According to r²SCAN, orthorhombic CaIrO3 (Cmcm, orthorhombic) (remark: the magnetic order is undecided) has a total magnetic moment per atom of 0.00 Bohr magnetons per atom. When it is measured, the saturation moment per atom is 0.008 μB (polycrystal, 5 K, SQUID magnetometry).
At the HSE06 level, cubic BaCl2 (Fm-3m) shows a calculated smallest valence-to-conduction band separation at the same k-point of 6.93 eV.
At the r2SCAN+rVV10, averaged at 300 K level, hexagonal CsCuTe (P6_3/mmc, hexagonal) shows a mean hole effective mass mh* of 0.43 m_e.
According to HSE06, trigonal K2SnAs2S6 (P-3, trigonal) has a calculated smallest valence-to-conduction band separation at the same k-point of 2.29 eV.
According to r²SCAN, tetragonal BaRu2B2 (I4/mmm, tetragonal) has a ΔEf of -0.36 eV atom⁻¹.
According to PBE, BaCaGe (P63/mmc) has a ΔEf of -0.43 eV atom⁻¹.
According to r2SCAN+rVV10, NaLiRa2F6 (P4/mmm) has a static dielectric constant ε0 of 16.2.
According to HSE06, tetragonal SrBiO2I (I4mm, tetragonal) has a calculated smallest valence-to-conduction band separation at the same k-point of 3.15 eV, a density ρ of 6.54 g/cm3 and an energy relative to competing phases of 55 meV per atom.
At the r²SCAN level, rhombohedral NbReO6 (R3, rhombohedral) shows a density ρ of 5.70 g/cm3, an energy relative to competing phases of 12 meV per atom and a crystal binding energy relative to isolated atoms of 6.05 eV atom⁻¹.
According to r²SCAN, TiNbMoB2 (Pmc21) has a density ρ of 7.25 g/cm3, an energy relative to competing phases of -19 meV per atom, a crystal binding energy relative to isolated atoms of 6.57 eV atom⁻¹ and a DOS at the Fermi level of 0.24 per eV per atom.
According to r2SCAN, without spin-orbit coupling, averaged at 300 K, rhombohedral Ca3SbN (R-3m, rhombohedral) has a mean hole effective mass mh* of 0.30 m_e.
At the r²SCAN level, orthorhombic YCuS2 (Pnma, orthorhombic) shows an ε∞ (r2SCAN) of 7.18.
According to r2SCAN+D4, orthorhombic PtI2 (Pnma, orthorhombic) has a volume per atom of 35.9 A^3/atom.
At the r2SCAN, of the electrons alone, at long wavelengths level, rhombohedral KYTe2 (R-3m, rhombohedral) shows a birefringence δ of 0.379 and an optical index n of 2.429.
According to r2SCAN+rVV10, Ba2MgCl6 (I4/mmm) has a volume per atom of 25.9 A^3/atom.
At the PBEsol level, tetragonal YMgGa (P4/nmm, tetragonal) shows a resistivity of a square wire of width 8 nm at room temperature of 62.2 μΩ cm.